Simulation summary

r²SCAN gives Ca2Hf3O8 [Pm] a formation enthalpy of -3.65 eV atom⁻¹.
r²SCAN gives OsZn5 [P63/mmc] a formation enthalpy of 0.09 eV atom⁻¹.
r²SCAN predicts that tetragonal La₂Ta₁₇ [#139] has a formation enthalpy of 0.08 eV atom⁻¹.
GGA-PBE gives hexagonal Ni₆BeSi₂ [#189] a formation enthalpy of -0.45 eV atom⁻¹.
r²SCAN predicts that monoclinic Li₃Ni₄MnO₈ [#12] has a formation enthalpy of -1.66 eV atom⁻¹.
r²SCAN+U predicts that monoclinic BiMnF₈ [#12] has a formation enthalpy of -2.25 eV atom⁻¹.
GGA-PBE predicts that monoclinic NbS₂Cl₂ [#12] has a formation enthalpy of -1.07 eV atom⁻¹.
r²SCAN+U gives trigonal Co₂As₂O₇ [#162] a formation enthalpy of -1.40 eV atom⁻¹.
r²SCAN+rVV10 gives tetragonal TiFe₂C [#129] a formation enthalpy of -0.41 eV atom⁻¹.
r²SCAN+U predicts that orthorhombic K₂Co₃O₅ [#59] has a formation enthalpy of -1.30 eV atom⁻¹.
r²SCAN+U predicts that orthorhombic Mn₃GeO₅ [#21] has a formation enthalpy of -1.92 eV atom⁻¹.
r²SCAN predicts that hexagonal Ba₆Zn₅Ga₅Si₂ [#187] has a formation enthalpy of -0.44 eV atom⁻¹.
GGA-PBE predicts that orthorhombic NaIO₂F₂ [#63] has a formation enthalpy of -1.41 eV atom⁻¹. Measurements on NaIO2F2 (Cmcm) find a formation enthalpy of -848.7 kJ/mol (298 K, solution calorimetry).
r²SCAN+rVV10 gives tetragonal NaCrTe [#129] a formation enthalpy of -0.56 eV atom⁻¹.
r²SCAN predicts that Sr3Ir4Ga4 [I-43m] has a formation enthalpy of -0.63 eV atom⁻¹.
r²SCAN predicts that tetragonal Sr₂CuGaO₃S [#129] has a formation enthalpy of -2.21 eV atom⁻¹.
r²SCAN gives triclinic Tl₂CO₃·H₂O [#1] a formation enthalpy of -1.13 eV atom⁻¹.
r²SCAN gives monoclinic LiScF₄ [#13] a formation enthalpy of -3.88 eV atom⁻¹.
r²SCAN+rVV10 gives trigonal Pb₂Bi₂Te₄S [#164] a formation enthalpy of -0.40 eV atom⁻¹.
r²SCAN gives hexagonal ThIrGa [#189] a formation enthalpy of -0.98 eV atom⁻¹.
GGA-PBE gives Cu4S5 [P63/mmc] a formation enthalpy of -0.15 eV atom⁻¹.
r²SCAN predicts that hexagonal YAlO₃ has a formation enthalpy of -3.52 eV atom⁻¹. As measured, YAlO3 (perovskite, Pnma) has a formation enthalpy of -1813.4 kJ/mol (298 K).
r²SCAN gives monoclinic RbNa₂Mo₃As₃ [#11] (no spin) a formation enthalpy of -0.37 eV atom⁻¹.
r²SCAN gives tetragonal Fe₂Ga₉ [#139] a formation enthalpy of 0.03 eV atom⁻¹.
GGA-PBE gives berlinite AlPO4 [P3121] a formation enthalpy of -2.62 eV atom⁻¹. When it is measured, the formation enthalpy is -1734 kJ/mol (hexagonal, 298.15 K).
r²SCAN+rVV10 predicts that Cs4Au3F [I-4m2] has a formation enthalpy of -0.93 eV atom⁻¹.
r²SCAN predicts that monoclinic CsAgCl₂ [#15] has a formation enthalpy of -1.46 eV atom⁻¹.
GGA-PBE predicts that tetragonal Ca₂Eu₂Sb₂O [#139] has a formation enthalpy of -1.57 eV atom⁻¹.
HSE predicts that triclinic LiPO₃ [#2] has a formation enthalpy of -2.37 eV atom⁻¹. Experiment gives LiPO3 (monoclinic, P2/c) a formation enthalpy of -1254.8 kJ/mol, or -2.601 eV/atom (298 K).
r²SCAN+U predicts that CrB3O6 [P63/mmc] has a formation enthalpy of -2.51 eV atom⁻¹.
r²SCAN gives tetragonal MgCoGe [#129] a formation enthalpy of -0.21 eV atom⁻¹.
r²SCAN gives monoclinic LiCu₂F₆ [#5] a formation enthalpy of -2.08 eV atom⁻¹.